Crystal & Space group & System & Method & Remark & Result & experiment \\
\hline
Eu2Zn3In intermetallic & Cm, #8 & - & r2SCAN & - & magnetization M 2.40 μB per atom & - \\
Y3NiZn2Al3 intermetallic & P-62m, #189 & - & SevenNet-0 (machine-learned potential) & - & wavenumber of the lowest-lying optical phonon at the Brillouin zone centre (negative if imaginary) 85.92 cm^-1 & - \\
TaPd3 intermetallic & P6_3/mmc, #194 & (0001) facet, 11.5 Å thin film & HSE06 & - & workfunction 4.71 eV & - \\
BaCuAs & P63/mmc & neutral Cu interstitial, 24-atom cell & r2SCAN & - & maximum atomic displacement in the host lattice 0.455 Å & - \\
TiCoSi4 (titanium cobalt silicide) & R-3m, #166 & substitutional nickel on the silicon site (6-fold site), 1 out of 16 & optPBE-vdW & - & electronic DOS in a window of about ±0.4 eV centered on the Fermi energy 0.455 states/eV per atom & - \\
Sr2CuSi2O7 & P-42_1m, #113 & substitutional bismuth on the copper site, 1 out of 4 & PBEsol & - & substitution energy -0.90 eV & - \\
Ba2Ag2AsSb & P-6m2, #187 & (11-20) facet, 9.4 Å thin film & HISS & - & electron affinity 2.65 eV & - \\
MgPt3O8 & R-3m & - & r2SCAN+D3(BJ) & - & lattice constant a 6.173 Å; c-axis length 12.74 Å & - \\
lanthanum yttriate (LaYO3) & P6/mmm, #191 & (10-11) facet, 12.1 Å thin film & HSE06 & - & mean distance to the closest neighbouring atom 2.261 Å; slab thickness d between the centres of the outermost atoms 10.74 Å; shortest interatomic distance 2.157 Å & - \\
Sc5RuPd4 & P4/mmm & (110) surface, 4.6 Å film & vdW-DF-C09 & - & workfunction 3.22 eV & - \\
SrNiPb3 intermetallic & I4mm, #107 & - & r2SCAN+rVV10 & doubtful: it includes the strain energy of another functional's geometry & ΔHf -0.30 eV/atom & - \\
antiperovskite Cr3NAs & - & - & r2SCAN & doubtful & volume per atom 11.4 Å^3/atom & volume = 11.59 Å³/atom (diffraction) \\
CsHO & Pnma & (100) surface, 11.0 Å film & r2SCAN & - & calculated VBM–CBM gap 3.37 eV & - \\
Hf2RhAu3 intermetallic & P4mm, #99 & - & PBEsol & - & electronic DOS in a window of about ±0.4 eV centered on the Fermi energy 0.444 states/eV per atom & - \\
Zr4SnC2Sb & P-6m2 & neutral Zr vacancy (site 2 of 2), 32-atom cell & r2SCAN+SOC & - & electronic DOS in a window of about ±0.4 eV centered on the Fermi energy 0.408 states/eV per atom & - \\
Ni3Cu7 intermetallic & C2/m, #12 & (010) facet, 7.1 Å thin film & MACE-MPA-0 (machine-learned potential) & - & surface energy σ 1.66 J m-2 & - \\